First-principles data

| formula | space group | case | experiment | method | remark | result |
|---|---|---|---|---|---|---|
| MnCo2Sn | Fm-3m | - | volume 13.57 Å³/atom (diffraction) | PET-OMat-S (machine-learned potential) | - | volume per atom 13.4 A^3/atom |
| tulameenite (FePt$_2$Cu) | - | - | - | optB88-vdW | - | total magnetic moment per atom 0.86 μB/atom |
| trigonal Rh$_3$P$_3$ICl$_5$ | No. 157 | - | - | rVV10 | - | enthalpy of formation -0.81 eV/atom |
| WCoCu | Imm2 | on the lattice of WCoPt | - | hybrid DFT (HSE06) | - | electronic DOS in a window of about ±0.2 eV centered on the Fermi energy 0.495 states/eV per atom; Fermi velocity averaged over the Fermi surface 4.635 10⁵ m/s |
| orthorhombic InGaO$_3$ | No. 36 | ε = +1.5% along [100], all other strain components zero | - | rVV10 | without LO-TO splitting | highest optical phonon frequency at Γ 658 cm^-1 |
| tetragonal Hf$_3$TiCN$_3$ | No. 123 | - | - | DFT-PBEsol | - | compression modulus 272 GPa |
| Zn5Cu4 | I4/mmm | on the lattice of Au5Cu4 | - | DFT-PBEsol | - | electronic DOS in a window of about ±0.2 eV centered on the Fermi energy 0.240 states/eV per atom |
| cubic Hf$_2$CuPd | No. 225 | - | - | DFT (LDA) | - | volume per atom 16.4 A^3/atom |
| monoclinic SrAs$_2$ | No. 11 | - | - | AM05 | - | enthalpy of formation -0.82 eV/atom |
| Zn6SeSTe4 | I222 | -2.4% biaxial strain in the (010) plane | - | DFT (r2SCAN) | - | softest optical mode frequency at q = 0 (negative if unstable) 49.85 cm^-1 |
| PbSiGe6 | I-4 | - | - | DFT (r2SCAN) | - | volume per atom 24.3 A^3/atom |
| B20 NiSi | No. 198 | under uniaxial strain of -1.2% in the [111] direction | NiSi (Pnma): highest zone-centre phonon 398 cm⁻¹ (film, Raman scattering at room temperature) | DFT-PBEsol | without LO-TO splitting | highest optical phonon frequency at Γ 390 cm^-1 |
| Rb$_2$Li$_4$PSb | Pmm2 | using the Cs$_2$Li$_4$PSb cell parameters | - | HISS+SOC | - | calculated band gap 1.09 eV |
| monoclinic ordered In$_{0.5}$Al$_{0.5}$BN$_2$ | No. 6 | - | - | PET-MAD-S 1.6 (machine-learned potential) | - | softest optical mode frequency at q = 0 (negative if unstable) 147.6 cm^-1 |
| monoclinic Y$_2$O$_3$ | - | - | Y2O3 (Ia-3): static permittivity 15 (approximate value) | DFT-PBEsol | - | low-frequency dielectric constant 21.8 |
| TiNi2Si2 | P4/mbm | - | - | DFT-PBEsol | - | electronic DOS in a window of about ±0.2 eV centered on the Fermi energy 0.610 states/eV per atom; spin polarisation of the electronic states near the Fermi level 0.17 %; Voigt–Reuss–Hill shear modulus 72.65 GPa; isotropic Young's modulus in the Voigt–Reuss–Hill (VRH) scheme 193.0 GPa; C11 334.4 GPa; C12 139.2 GPa |
| tetragonal YZrIr$_2$Al | No. 119 | - | - | DFT (r2SCAN) | without LO-TO splitting | highest optical phonon frequency at Γ 335 cm^-1 |
| monoclinic ZrPt$_2$SSe$_5$ | No. 8 | - | - | hybrid DFT (HSE06) | - | electron effective mass 0.59 mₑ |
| rhombohedral ordered Ga$_{0.4}$Al$_{0.6}$P$_{0.4}$Sb$_{0.6}$ | No. 160 | - | - | DFT-PBEsol | - | transverse elastic wave velocity in the polycrystal 2.876 km/s; elastic Debye temperature θ$_D$ 324.6 K |
| trigonal HfMoSi$_2$C$_4$ | No. 156 | under biaxial strain of -1% in the (0001) plane | - | DFT-PBEsol | doubtful: the average over energy may be far from the value at the Fermi level itself, and can even change the other way | electronic DOS in a window of about ±0.2 eV centered on the Fermi energy 0.419 states/eV per atom |
| monoclinic MgB$_2$O$_4$ | No. 15 | - | - | DFT (r2SCAN) | - | electron effective mass 0.56 mₑ |
| tetragonal TiAg$_2$In$_4$ | No. 123 | - | - | DFT (r2SCAN) | - | volume per atom 21.2 A^3/atom |
| cubic Ta$_6$GaSi | No. 200 | - | - | PET-OMat-S (machine-learned potential) | - | softest optical mode frequency at q = 0 (negative if unstable) 59.73 cm^-1 |
| orthorhombic Ti$_3$Mo$_2$WGe$_2$Si | No. 38 | - | - | HISS | - | volume per atom 15.1 A^3/atom |
| tetragonal Ti$_3$TaIn$_2$ | No. 123 | - | - | DFT-PBEsol | - | enthalpy of formation -0.18 eV/atom |
| tetragonal TiAgGa$_2$ | No. 123 | - | - | DFT (r2SCAN) | - | electronic DOS in a window of about ±0.2 eV centered on the Fermi energy 0.414 states/eV per atom; Fermi velocity averaged over the Fermi surface 5.105 10⁵ m/s |
| tetragonal In$_2$AlNSb$_2$ | No. 119 | - | - | HISS | - | volume per atom 25.0 A^3/atom |
| monoclinic MgAg$_2$Al$_2$ | No. 12 | at 4.5 GPa | - | DFT (r2SCAN) | - | calculated band gap 0.00 eV |
| PbSiP2 | I-42d | on the lattice of CdSiP2 | - | LAK | - | calculated band gap 0.00 eV |
| trigonal Ca$_3$S$_2$Te | No. 164 | under biaxial strain of -2.25% in the (0001) plane | - | DFT (r2SCAN) | - | volume per atom 25.3 A^3/atom |
| orthorhombic TiMoGe$_4$ | No. 22 | - | - | DFT (r2SCAN) | - | electronic DOS in a window of about ±0.2 eV centered on the Fermi energy 0.411 states/eV per atom; direction-averaged Drude plasma frequency 3.025 eV; orientationally averaged ρλ figure of merit 22.46 10⁻¹⁶ Ω m² |
| rhombohedral InB$_4$AsSb$_4$ | No. 160 | - | - | PET-OMat-S (machine-learned potential) | - | volume per atom 20.7 A^3/atom |